DFT results

[LAK] GaInW₂O₈ (Imm2, no. 44): density of states within about 0.4 eV of the Fermi level = 0.443 states/eV per atom
[DFT-PBEsol] GaZnRhIr (F-43m, no. 216), (110) plane strained biaxially by -3%: density of states within about 0.2 eV of the Fermi level = 0.239 states/eV per atom, mean Fermi velocity = 9.159 10⁵ m/s, energy relative to the unstrained cell = 34.34 meV/atom, mean in-plane stress, positive in tension = -14.77 GPa
[DFT (r2SCAN)] GaRu₃ (Fm-3m, no. 225), in the unit cell of Fe₃Ga: lowest optical phonon at the zone centre (negative if imaginary) = 251.8 cm⁻¹
[DFT (r2SCAN)] CdZn2STe2 (C222) (remark: without LO-TO splitting): highest zone-center phonon = 250 cm⁻¹
[DFT (LDA)] BaSrMg3O5 (Imm2) (remark: doubtful: it includes the strain energy of another functional's geometry): formation energy = -2.92 eV per atom
[GLLB-SC] CaSr₂BaSe₄ (P2/m, no. 10), uniaxial [100] strain of -3%, laterally clamped: calculated smallest direct gap = 3.950 eV
[DFT-PBEsol] zircon-type VBiO₄, +0.8% uniaxial strain parallel to [100]: energy relative to the unstrained cell = 0.465 meV/atom, uniaxial stress, positive in tension = 1.291 GPa
[r2SCAN+rVV10] V₂Mn₃O₈ (P-1, no. 2): volume = 11.8 Å³ per atom; vs measured: V2Mn3O8 (Cmce): volume = 11.99 Å³/atom (diffraction)
[DFT-PBEsol] Pd₈NbHf₃ (C2/m, no. 12), in the unit cell of NbV₃Pd₈: density of states within about 0.4 eV of the Fermi level = 0.540 states/eV per atom
[hybrid DFT (HSE06)] HgMg₃Se₄ (Cmmm, no. 65), in the unit cell of Mg₃HgS₄: calculated smallest direct gap = 0.421 eV
[DFT (LDA)] MoNbAl6 (Cmmm): density of states within about 0.2 eV of the Fermi level = 0.397 states/eV per atom
[DFT-PBEsol] CrCs₂F₅ (P4/mmm, no. 123) (remark: doubtful): hole mass (harmonic mean over directions) = 9.181 m_e
[SevenNet-l3i5 (machine-learned potential)] WTa₄N₅ (P-6m2, no. 187): lowest optical phonon at the zone centre (negative if imaginary) = 63.08 cm⁻¹
[DFT (r2SCAN)] NbTiSe₄ (P2/m, no. 10) (remark: doubtful: it includes the strain energy of another functional's geometry): formation energy = -1.12 eV per atom
[DFT (r2SCAN)] Al₄Ta₂Sc (I4/mmm, no. 139): volume = 17.6 Å³ per atom
[DFT-PBEsol] chalcopyrite-type CuPN₂: lowest optical phonon at the zone centre (negative if imaginary) = 118.7 cm⁻¹, lattice thermal conductivity along the c axis at 300 K = 17.86 W/(m K)
[DFT-PBEsol] SnLiNO (R3m, no. 160): bulk modulus = 85 GPa
[TM] La₃Cs₃Te₂S₄ (P1, no. 1) (remark: doubtful): hole mass (harmonic mean over directions) = 1.409 m_e
[DFT-PBEsol] TlHF₂ (R-3m, no. 166), -0.5% uniaxial strain parallel to [0001]: lowest optical phonon at the zone centre (negative if imaginary) = 76.19 cm⁻¹, mean electronic relative permittivity = 2.464, long-wavelength refractive index (mean over directions) = 1.570, birefringence (extraordinary less ordinary index) = -0.032
[PET-OMAD-S (machine-learned potential)] BaMg3Se4 (Pm-3m): elastic Debye temperature = 297.4 K
[r2SCAN+rVV10] In₂MgCaI₆ (Pm, no. 6): calculated band gap = 2.64 eV
[hybrid DFT (HSE06)] Zn₃CdS₃Te (Cm, no. 8), uniaxial [100] strain of +3%, laterally clamped: calculated band gap = 1.03 eV
[SCAN] Sb (I4/mmm, no. 139): volume = 27.3 Å³ per atom; vs measured: Sb (R-3m): volume = 29.96 Å³/atom (4 K, diffraction)
[DFT (r2SCAN)] HfTi₃C₃N (Amm2, no. 38), in the unit cell of Ti₃NbC₃N: phonon-limited resistivity at 300 K = 13.5 μΩ cm